Calculated properties

[DFT-PBEsol] NaSbSeTe (space group #160): wavenumber of the lowest-lying optical phonon at the Brillouin zone centre (negative if imaginary) = 82.51 1/cm
[HSE06@PBE] cubic zirconium oxysulfide(001) surface, 8.6-Å-thick slab: calculated band gap = 3.25 eV
[rSCAN] BiSbSeTe2 (space group #12), isolated sheet, N = 2 layers: ionization potential = 5.05 eV
[DFT-PBEsol] FeCoNi (space group #156): magnetic moment per atom = 1.55 μB/atom [experimental value: Fe0.333Co0.333Ni0.333 (alloy, Fm-3m): saturation moment per atom 1.702 μB (5 K, SQUID magnetometry)]
[DFT-PBEsol] tetrataenite (NiFe), (110) slab, 14.0-Å-thick slab: ⟨dNN⟩ = 2.450 Å, slab thickness d between the centres of the outermost atoms = 12.22 Å, closest atom–atom distance = 2.423 Å
[MACE-MPA-0+D3(BJ) (machine-learned potential)] MgZn3S3Se (space group Amm2): formation energy per atom = -0.97 eV atom⁻¹
[GFN1-xTB (tight binding)] Al5InP4As2 (space group #8): bulk modulus B = 66 GPa
[MACE-MPA-0 (machine-learned potential)] LiZn3 (space group #194): formation energy per atom = -0.17 eV atom⁻¹
[DFT-PBE] FeTeSe (space group #31), point defect Mn_Fe, with 12.5% manganese: total spin magnetic moment of the cell = 1 Bohr magnetons, largest local magnetic moment (spin contribution) = 1.407 Bohr magnetons
[DFT (LDA)] FeSi-type ruthenium monosilicide(001) surface (space group #198), 7.1-Å-thick slab: work function = 4.99 eV
[DFT-PBE] zirconium disilicide (space group #63), neutral point defect B_i, supercell size: 30 atoms: near-Fermi-level density of states (DOS, window half-width ≈ 0.4 eV) = 0.376 states/eV per atom
[DFT-PBE] rutile-type vanadium(II) fluoride: lattice constant a = 4.829 Å, c-axis length = 3.286 Å, crystallographic density Dx = 3.854 g/cm3, ⟨dNN⟩ = 2.093 Å, closest atom–atom distance = 2.093 Å [experimental value: a = 4.8, c = 3.24 Å (rutile, X-ray diffraction), density 3960 kg/m³ (tetragonal)]